According to r²SCAN+U, Ag2TiO3 (space group #2) (temperature: 300) has a c-axis lattice thermal conductivity at room temperature from the Boltzmann transport equation with r2SCAN+U of 1.06 W/(m·K).
According to r²SCAN+U, Tl2Mo4O13 (space group #173) (temperature: 300) has a c-axis lattice thermal conductivity at room temperature from the Boltzmann transport equation with r2SCAN+U of 0.35 W/(m·K).
According to r²SCAN+U, Ag3Cu5O4 (space group #12) (temperature: 300) has a c-axis lattice thermal conductivity at room temperature from the Boltzmann transport equation with r2SCAN+U of 1.15 W/(m·K).
According to r²SCAN+U, delafossite CuInO2 (space group #166) (temperature: 300, grain: 50) has a c-axis lattice thermal conductivity at room temperature from the Boltzmann transport equation with r2SCAN+U of 38.67 W/(m·K) and a fraction of bulk lattice thermal conductivity retained at a grain size of 50 nm (300 K, r2SCAN+U) of 34 %.
At the r²SCAN+U level, Mg2W3O8 (space group #186) (temperature: 300, grain: 50) shows a c-axis lattice thermal conductivity at room temperature from the Boltzmann transport equation with r2SCAN+U of 11.53 W/(m·K) and a fraction of bulk lattice thermal conductivity retained at a grain size of 50 nm (300 K, r2SCAN+U) of 34 %.
At the r²SCAN+U level, NaCuO2 (space group #12) (temperature: 300) shows a c-axis lattice thermal conductivity at room temperature from the Boltzmann transport equation with r2SCAN+U of 7.46 W/(m·K).
At the r²SCAN+U level, CuZnVO4 (space group #148) (temperature: 300) shows a c-axis lattice thermal conductivity at room temperature from the Boltzmann transport equation with r2SCAN+U of 0.94 W/(m·K).
At the r²SCAN+U level, MgMoO4 (space group P21/c) (temperature: 300) shows a c-axis lattice thermal conductivity at room temperature from the Boltzmann transport equation with r2SCAN+U of 0.96 W/(m·K).
According to r²SCAN+U, Ba10AgAuV6O24 (space group #147) (temperature: 300) has a c-axis lattice thermal conductivity at room temperature from the Boltzmann transport equation with r2SCAN+U of 0.79 W/(m·K).
According to r²SCAN+U, KPb2Mg2V3O12 (space group I41/acd) (temperature: 300) has a c-axis lattice thermal conductivity at room temperature from the Boltzmann transport equation with r2SCAN+U of 1.00 W/(m·K).
According to r²SCAN+U, TaV3O4(PO4)4 (space group #75) (temperature: 300) has a c-axis lattice thermal conductivity at room temperature from the Boltzmann transport equation with r2SCAN+U of 3.31 W/(m·K).
According to r²SCAN+U+rVV10, CuGaCl4 (space group #112) (temperature: 300) has a c-axis lattice thermal conductivity at room temperature from the Boltzmann transport equation with r2SCAN+U of 0.95 W/(m·K).
At the r²SCAN+U level, TiSn2O4 (space group P42/mbc) (temperature: 300) shows a c-axis lattice thermal conductivity at room temperature from the Boltzmann transport equation with r2SCAN+U of 6.58 W/(m·K).
At the r²SCAN+U level, Na2Ti3O7 (space group #11) (temperature: 300) shows a c-axis lattice thermal conductivity at room temperature from the Boltzmann transport equation with r2SCAN+U of 1.40 W/(m·K).
At the r²SCAN+U level, BaNiO2 (space group Cmcm) (temperature: 300) shows a c-axis lattice thermal conductivity at room temperature from the Boltzmann transport equation with r2SCAN+U of 12.10 W/(m·K).
At the r²SCAN+U level, LuCuO2 (space group #194) (temperature: 300) shows a c-axis lattice thermal conductivity at room temperature from the Boltzmann transport equation with r2SCAN+U of 23.96 W/(m·K).
According to r²SCAN+U, SrPb2Zn3W2O12 (space group #142) (temperature: 300) has a c-axis lattice thermal conductivity at room temperature from the Boltzmann transport equation with r2SCAN+U of 1.42 W/(m·K).
According to r²SCAN+U, BaCu6O4 (space group #14) (temperature: 300) has a c-axis lattice thermal conductivity at room temperature from the Boltzmann transport equation with r2SCAN+U of 0.70 W/(m·K).
According to r²SCAN+U, NaCuO (space group #139) (temperature: 300) has a c-axis lattice thermal conductivity at room temperature from the Boltzmann transport equation with r2SCAN+U of 5.30 W/(m·K).
At the r²SCAN+U level, Tl2TiO3 (space group #62) (temperature: 300) shows a c-axis lattice thermal conductivity at room temperature from the Boltzmann transport equation with r2SCAN+U of 0.62 W/(m·K).
According to r²SCAN+U, O3-NaCoO2 (temperature: 300, grain: 20) has a c-axis lattice thermal conductivity at room temperature from the Boltzmann transport equation with r2SCAN+U of 16.12 W/(m·K). Experimentally, NaCoO2 (R-3m) has a thermal conductivity of 37 W/(m K) (in the basal plane, 300 K).